When LiBr (Fm-3m) is measured, the electronic permittivity is 3.16 (293 K). When LiBr (cubic, Fm-3m) is measured, the refractive index is 1.781 (at 750 nm).
Task: estimate the r²SCAN result for LiBr (lithium bromide) (P4_2/mnm, no. 136).
Answer: lowest optical phonon at the zone centre (negative if imaginary) 15.87 cm⁻¹, mean electronic relative permittivity 2.575, long-wavelength refractive index (mean over directions) 1.605 and birefringence (extraordinary less ordinary index) -0.002

Task: estimate the HSE06 result for rutile titanium dioxide.
Answer: lowest optical phonon at the zone centre (negative if imaginary) 76.31 cm⁻¹

Task: estimate the r²SCAN result for MgZn5S4Te2 (P3m1, no. 156).
Answer: lowest optical phonon at the zone centre (negative if imaginary) 25.39 cm⁻¹, mean lattice thermal conductivity at 300 K 6.077 W/(m K), lattice thermal conductivity across the c axis at 300 K 7.176 W/(m K) and mean lattice thermal conductivity at 300 K with a single isotope of each element 6.263 W/(m K)

Experimentally, AgGaTe2 (I-42d) has a thermal conductivity of 1 W/(m K) (chalcopyrite, 300 K).
Task: estimate the PBEsol result for AgGaTe2 (silver gallium telluride) (I-42d, no. 122).
Answer: lowest optical phonon at the zone centre (negative if imaginary) 31.19 cm⁻¹, mean lattice thermal conductivity at 300 K 2.735 W/(m K), lattice thermal conductivity across the c axis at 300 K 2.768 W/(m K) and mean lattice thermal conductivity at 300 K with a single isotope of each element 2.752 W/(m K)

Q: What does r²SCAN give for AuSbS (Pmn21) (remark: doubtful: it relaxed to a cell whose proportions differ from the given one's by over 8%)?
A: The lowest optical phonon at the zone centre (negative if imaginary) is 12.37 cm⁻¹.

Task: estimate the SevenNet-0 (machine-learned potential) result for NbS2 (niobium disulfide) (P4_2/mnm, no. 136) (at 2.5 GPa).
Answer: lowest optical phonon at the zone centre (negative if imaginary) -99.23 cm⁻¹

Task: estimate the PBEsol result for TiRuFeGe (F-43m) (+3% uniaxial strain along [001]).
Answer: lowest optical phonon at the zone centre (negative if imaginary) 210.3 cm⁻¹

Q: What does r²SCAN give for Hf2MnFeRu4 (I4/mmm, no. 139)?
A: The lowest optical phonon at the zone centre (negative if imaginary) is 93.40 cm⁻¹.

Q: What does r²SCAN give for InTaO4 (indium tantalate) (C2/m, no. 12) (at the lattice parameters of InVO4)?
A: The lowest optical phonon at the zone centre (negative if imaginary) is -70.65 cm⁻¹, the mean electronic relative permittivity is 3.554 and the long-wavelength refractive index (mean over directions) is 1.885.

Q: What does SevenNet-l3i5 (machine-learned potential) give for MnCu2SiS4 (Pmn2_1, no. 31)?
A: The lowest optical phonon at the zone centre (negative if imaginary) is 55.29 cm⁻¹.

Task: estimate the PBEsol result for ordered CsCuClI0.5Br0.5 (Amm2, no. 38) (uniaxial [001] strain of +4.5%, laterally clamped).
Answer: lowest optical phonon at the zone centre (negative if imaginary) 34.22 cm⁻¹

Q: What does LDA give for SiH3I (Pmn2_1, no. 31) (at the lattice parameters of SiH3Br)?
A: The lowest optical phonon at the zone centre (negative if imaginary) is 50.03 cm⁻¹.

Task: estimate the HSE06 result for MgGeN2 (magnesium germanium nitride) (P6_3/mmc, no. 194) (at the lattice parameters of FeGeN2).
Answer: lowest optical phonon at the zone centre (negative if imaginary) -146.7 cm⁻¹

Task: estimate the PET-OMAD-S (machine-learned potential) result for Pb2GeSn (P3m1).
Answer: lowest optical phonon at the zone centre (negative if imaginary) 17.10 cm⁻¹

Q: What does r²SCAN give for Sc2RuMg2 (I4/mmm, no. 139)?
A: The lowest optical phonon at the zone centre (negative if imaginary) is 123.9 cm⁻¹.

Q: What does r²SCAN give for Mg4Au4GaHg3 (P-43m)?
A: The lowest optical phonon at the zone centre (negative if imaginary) is 41.61 cm⁻¹.

Q: What does HSE03 give for MoRu2Ni (P4/mmm)?
A: The lowest optical phonon at the zone centre (negative if imaginary) is 94.12 cm⁻¹.

Task: estimate the r2SCAN+D3(BJ) result for PtSSe (C2/m) (+2.4% biaxial strain in the (100) plane).
Answer: lowest optical phonon at the zone centre (negative if imaginary) 99.06 cm⁻¹

Q: What does PBEsol give for In4BAs5 (Imm2, no. 44)?
A: The lowest optical phonon at the zone centre (negative if imaginary) is 41.18 cm⁻¹.

Task: estimate the PET-OMAD-S (machine-learned potential) result for Cu2ZnGeTe3S (Cm, no. 8) (uniaxial [010] strain of +1.2%).
Answer: lowest optical phonon at the zone centre (negative if imaginary) 54.93 cm⁻¹

Task: estimate the PET-OMAD-S (machine-learned potential) result for Sc4TiVNi6 (C2/m, no. 12) (at 15 GPa).
Answer: lowest optical phonon at the zone centre (negative if imaginary) 61.24 cm⁻¹

Task: estimate the BEEF-vdW result for CaBiAsO6 (P312, no. 149).
Answer: lowest optical phonon at the zone centre (negative if imaginary) 102.6 cm⁻¹

Task: estimate the PBEsol result for K2AlF6 (P-3m1).
Answer: lowest optical phonon at the zone centre (negative if imaginary) 36.35 cm⁻¹

Q: What does SevenNet-l3i5 (machine-learned potential) give for YIn2AlN4 (Pm, no. 6)?
A: The lowest optical phonon at the zone centre (negative if imaginary) is 90.85 cm⁻¹.

Task: estimate the AM05 result for SrIr2As2 (I4/mmm, no. 139).
Answer: lowest optical phonon at the zone centre (negative if imaginary) 90.40 cm⁻¹

Q: What does SOGGA give for ordered Cd0.2Hg0.8Se0.6Te0.4 (Imm2, no. 44) (biaxial ε_∥ = +0.8%, (001) plane)?
A: The lowest optical phonon at the zone centre (negative if imaginary) is 16.76 cm⁻¹.

Task: estimate the PET-OMAD-S (machine-learned potential) result for V2CuCS2 (P3m1).
Answer: lowest optical phonon at the zone centre (negative if imaginary) 85.51 cm⁻¹

Q: What does PBEsol give for Mg2Hg5S7 (R3m) (+3% shear strain between [0001] and [1-100])?
A: The lowest optical phonon at the zone centre (negative if imaginary) is 15.28 cm⁻¹.

Task: estimate the HISS+SOC result for LiSrP (P4/nmm, no. 129).
Answer: lowest optical phonon at the zone centre (negative if imaginary) 103.0 cm⁻¹

Q: What does PBEsol give for Hf3ZrTi2N6 (P-6m2, no. 187)?
A: The lowest optical phonon at the zone centre (negative if imaginary) is 74.24 cm⁻¹, the resistivity from phonons at 300 K (in the basal plane) is 27.76 μΩ cm, the resistivity from phonons at 300 K (along c) is 10.15 μΩ cm, the electron-phonon coupling constant λ is 0.350 and the electrons' mean free path at 300 K is 8.896 nm.

Task: estimate the HSE06 result for Y2CoRu3P4 (C222, no. 21) (biaxial ε_∥ = +2%, (001) plane).
Answer: lowest optical phonon at the zone centre (negative if imaginary) 93.39 cm⁻¹

Q: What does SevenNet-l3i5 (machine-learned potential) give for CsBaCO3F (P-6m2, no. 187)?
A: The lowest optical phonon at the zone centre (negative if imaginary) is 56.61 cm⁻¹.